We ran HSE06 on Ba3InS4Cl (I4/mcm, tetragonal) and found that its lattice parameter along the a axis is 8.406 Å and its unit-cell parameter c is 14.459 Å. In the lab, it shows a = 8.361, c = 14.381 Å (296 K, diffraction).

We ran revPBE+D3 on tetragonal TlS (I4/mcm, tetragonal) and found that its lattice parameter along the a axis is 7.738 Å and its unit-cell parameter c is 6.868 Å. Experimentally, TlS (I4/mcm) has a = 7.81 Å (B37).

When thenardite (Na2SO4) (Fddd, orthorhombic) is calculated with BLYP, the lattice parameter along the a axis is 5.975 Å, the cell length b is 10.085 Å and the unit-cell parameter c is 12.533 Å. Experiment gives it a = 5.86 Å (oF56, on the paper's own axes).

We ran optB86b-vdW on ScAg2 (I4/mmm) and found that its lattice parameter along the a axis is 3.527 Å and its unit-cell parameter c is 8.868 Å. As measured, ScAg2 (I4/mmm) has a = 3.519, c = 8.992 Å (MoSi2 type).

We ran BEEF-vdW on Bi2O2Se (I4/mmm) and found that its lattice parameter along the a axis is 3.954 Å and its unit-cell parameter c is 12.522 Å. Experiment gives Bi2O2Se (I4/mmm) a = 3.89 Å (body-centred tetragonal layered, X-ray diffraction).

When CoP3 skutterudite is calculated with OFR2, the lattice parameter along the a axis is 7.685 Å. In the lab, CoP3 (Im-3) shows a = 7.707 Å (skutterudite, 298 K).

We ran LAK on L12 ThRh3 and found that its lattice parameter along the a axis is 4.179 Å. In experiments on it, a = 4.139 Å (Cu3Au type).

When KY(TeO3)2 (Pnma, orthorhombic) is calculated with PBE+D3, the lattice parameter along the a axis is 13.470 Å, the cell length b is 6.054 Å and the unit-cell parameter c is 8.522 Å. Measurements on KY(TeO3)2 (Pnma) find a = 13.563, b = 5.991, c = 8.56 Å (298 K, diffraction, on the paper's own axes).